First-principles data

hexagonal Bi2 Ru1 Sc6 (space group P-62m, #189) | r²SCAN | volume: 23.2 Å³/atom
orthorhombic Hf1 Pt1 Si1 (space group Pnma, #62) | r²SCAN | volume: 16.0 Å³/atom; vs measured: volume 15.91 Å³/atom (diffraction)
hexagonal Mn1 Sb2 Zr6 (space group P-62m, #189) | r²SCAN | volume: 21.8 Å³/atom
orthorhombic YbCmS3 (space group Cmcm, #63) | r²SCAN | volume: 22.9 Å³/atom
tetragonal Fe7 Ge1 (space group I4/mmm, #139) | r²SCAN | volume: 12.1 Å³/atom
orthorhombic Ag1 S1 Se2 Sr1 Y1 (space group Cmcm, #63) | r²SCAN | volume: 24.6 Å³/atom
CaLa2Pt (space group R3m) | r²SCAN | volume: 38.0 Å³/atom
orthorhombic Cl2 I1 Tl3 (space group Immm, #71) | r²SCAN+rVV10 | volume: 35.5 Å³/atom
tetragonal Ga9 Sn1 Y2 (space group P4/mmm, #123) | r²SCAN | volume: 19.7 Å³/atom
rhombohedral Bi1 Li4 S8 Tb3 (space group R-3m, #166) | r²SCAN | volume: 20.9 Å³/atom
monoclinic As2 Na3 Sc1 Se6 (space group C2/m, #12) | r²SCAN | volume: 23.1 Å³/atom
La3Ag4Si4 (space group Immm) | r²SCAN | volume: 22.0 Å³/atom
ScZrIr2Ga4 (space group Amm2) | r²SCAN | volume: 16.6 Å³/atom
monoclinic Cs1 Hg1 I6 La1 (space group C2, #5) | r²SCAN+rVV10 | volume: 50.0 Å³/atom
La2P4O13 (space group C2/c) | r²SCAN | volume: 14.5 Å³/atom
tetragonal C12H12BBrCdN8 (space group P4/n, #85) | r²SCAN+rVV10 | volume: 10.6 Å³/atom
orthorhombic Ag9 Cu1 (space group Pmmm, #47) | r²SCAN | volume: 16.7 Å³/atom
orthorhombic Cu5 Ni5 Y2 (space group Pmmm, #47) | r²SCAN | volume: 13.8 Å³/atom
triclinic C14H13BrClN3O3 (space group P-1, #2) | r²SCAN+rVV10 | volume: 10.2 Å³/atom
orthorhombic Ba3 Pd2 Zn3 (space group Cmcm, #63) | r²SCAN | volume: 27.6 Å³/atom
tetragonal In1 Rh2 Y1 (space group P4/mmm, #123) | r²SCAN | volume: 18.1 Å³/atom
rhombohedral Ho1 N2 Y1 (space group R-3m, #166) | r²SCAN | volume: 14.5 Å³/atom
monoclinic Fe1 Si2 Tb2 (space group C2/m, #12) | r²SCAN | volume: 19.6 Å³/atom; vs measured: volume 19.24 Å³/atom (diffraction)
tetragonal Ga2 Sc2 Zn1 (space group P4/mbm, #127) | r²SCAN | volume: 18.3 Å³/atom
monoclinic Cs1 Pm1 S3 Sn1 (space group P2_1/m, #11) | r²SCAN+rVV10 | volume: 32.5 Å³/atom
rhombohedral Ca2 Cu2 Si2 Sr1 (space group R-3m, #166) | r²SCAN | volume: 23.2 Å³/atom
rhombohedral Au4 Ba1 Mg1 Zn2 (space group R-3m, #166) | r²SCAN | volume: 21.1 Å³/atom
Sr2AuN (space group R3m) | r²SCAN | volume: 24.2 Å³/atom; vs measured: Sr2AuN (Cmcm): volume 23.61 Å³/atom (diffraction)
tetragonal Al1 Sr6 Zn1 (space group I4/mmm, #139) | r²SCAN | volume: 42.7 Å³/atom
tetragonal Sc1 Zn3 Zr12 (space group P4/mmm, #123) | r²SCAN | volume: 21.2 Å³/atom
Hf2Mn2In (space group Cmmm) | r²SCAN | volume: 19.0 Å³/atom
triclinic Cu1 Se3 Te1 (space group P-1, #2) | r²SCAN+rVV10 | volume: 27.1 Å³/atom